DFT results

Crystal & Symmetry & expt. & Functional & Volume [Å^3/atom] \\
\hline
Fe$_3$Sr$_8$N$_8$ & #12 & volume = 18.96 Å³/atom (295 K, diffraction) & DFT-r2SCAN & 18.8 \\
Mn$_2$O$_5$S & #141 & - & r2SCAN+U & 12.3 \\
Mn3F8 & P2 & - & r2SCAN+U+rVV10 & 12.8 \\
ZrCuCsS$_3$ & #63 & - & DFT-r2SCAN & 24.1 \\
UCo$_2$O$_6$ & #162 & - & DFT-HSE06 & 10.2 \\
Ca2Ir6Pt3B6 & C222 & - & DFT-r2SCAN & 14.0 \\
CdAu$_6$Gd & #225 & - & DFT-r2SCAN & 19.2 \\
Mn$_2$Gd$_2$Cl & #166 & - & DFT-PBE & 24.0 \\